First-principles data

r2SCAN meta-GGA predicts that a thin film exposing the (110) face of AlPd (around 10 angstroms thick, outermost aluminum swapped out for gallium) has a WF of 4.74 eV. HSE12 gives the (11-20) facet of PdRh₂Ru (R-3m) (8.0 Å thick) a theoretical band gap of 0.00 eV. HSE06+D3(BJ) gives Sb at the S position in ordered W₀.₅Mo₀.₅S₀.₅Se₁.₅ (Pmm2) (on 1 of 8 sublattice sites) a theoretical width of the largest electronic gap close to E_F of 0.930 eV and a theoretical energy gap between occupied and unoccupied states of 0.000 eV. GGA-PBEsol gives Ti7Rh (Immm) a V/N of 16.0 Å³/atom. PET-OMat-S (machine-learned potential) gives a neutral Hf self-interstitial in PdZr₂Hf (P4/mmm) (relative to the pure elements, supercell of 32 atoms) a defect formation enthalpy ΔH_f of 4.07 eV. r2SCAN meta-GGA predicts that the (101) facet of ThAsS (P4/nmm) (14.3 Å thick) has a WF of 3.84 eV. HSE03 predicts that the (0001) facet of Zr₄Mg₃ (P6₃/m) (5.0 Å thick) has a N(E) within ~0.2 eV of E_F of 1.038 states/eV per atom. HSE06 hybrid DFT predicts that the (101) facet of SnAu₂ (I4/mmm) (6.8 Å thick) has a WF of 4.44 eV. r2SCAN meta-GGA predicts that Fe at the vanadium position in VNbTa₂N₄ (P-6m2) (on 1 of 4 sublattice sites) has an a of 2.914 angstrom, a lattice constant c of 11.25 angstrom, an avg. dopant–NN distance (6 neighbors) of 2.193 angstrom and a relative change in volume per atom of 0.536 %. optB88-vdW gives the (101) facet of In₂Pd₄La (I4/mmm) (4.4 Å thick) (remark: doubtful: it includes the strain energy of another functional's geometry) a surface energy per unit area of 1.14 J/m². MS2 gives ordered Mg₀.₁₂₅Hg₀.₁₂₅Zn₀.₇₅S₀.₅Se₀.₅ (Fmm2) (remark: doubtful: it includes the strain energy of another functional's geometry) a ΔE_f of -0.74 eV/atom. MACE-MPA-0 (machine-learned potential) gives Ir₄Fe₄Cr (I4/mmm) a ΔE_f of -0.02 eV/atom. TASK gives a neutral Ir-on-Ta antisite defect in RhIrMnTa (I-4m2) (cell size N_atoms = 32) a N(E) within ~0.4 eV of E_F of 0.505 states/eV per atom, a near-E_F spin polarization of -12.44 %, a total spin magnetic moment of the cell of 0.690 Bohr magnetons and a largest local spin magnetic moment μ_spin of 3.981 Bohr magnetons. PET-OMAD-S (machine-learned potential) gives In₃AgCu₂Mg₆Ba₃ (Fmm2) (remark: doubtful: it relaxed to a cell whose proportions differ from the given one's by over 8%) a v_t (polycrystal) of 1.174 km/s and a Debye temperature (elastic) of 132.9 K. r2SCAN meta-GGA predicts that Pb at the Ti position in C54 TiSi₂ (on 1 of 12 sublattice sites) has an energy of substitution of 6.07 eV. GGA-PBEsol predicts that a thin film exposing the (11-20) face of RhLa₂ (around 8 angstroms thick, outermost lanthanum swapped out for cerium) has an average nearest-neighbor distance of 2.701 angstrom, an out-of-plane distance between the outermost atoms of 6.094 angstrom and a d_NN between a substituted site and the rest of the film of 2.632 angstrom. r2SCAN+rVV10+SOC predicts that Tl at the K position in RhKRb₂F₆ (Fm-3m) (on 1 of 4 sublattice sites) has an energy of substitution of 2.96 eV. PET-OMAD-S (machine-learned potential) gives In at the W position (site 2 of 2) in WN (P6₃mc) (on 1 of 16 sublattice sites) an energy of substitution of 3.26 eV. GW (G0W0@r2SCAN) predicts that wurtzite-derived Zn₂PN₃ has a theoretical width of the largest electronic gap close to E_F of 4.321 eV and a theoretical energy gap between occupied and unoccupied states of 4.321 eV. Experiment gives Zn2PN3 (Cmc21) a band gap of 3.7 eV (powder, diffuse reflectance). GGA-PBEsol predicts that the (110) facet of InNiLi₂ (F-43m) (4.3 Å thick) has a WF of 3.65 eV. GGA-PBEsol gives the (110) facet of Na₃BrI₂ (I4/mmm) (12.6 Å thick) an ionization potential of 6.06 eV. PET-MAD-S 1.6 (machine-learned potential) predicts that S at the Ge position (next to 4 Si) in ordered Si₀.₅Ge₀.₅ (Imm2) (on 1 of 16 sublattice sites) has an energy of substitution of 1.49 eV. mBEEF gives SnIrHf (F-43m) (remark: doubtful: it includes the strain energy of another functional's geometry) a ΔE_f of -0.82 eV/atom. GGA-PBEsol gives the (10-10) facet of Al₆IrSi₂ (P-62m) (17.3 Å thick) a theoretical band gap of 0.00 eV.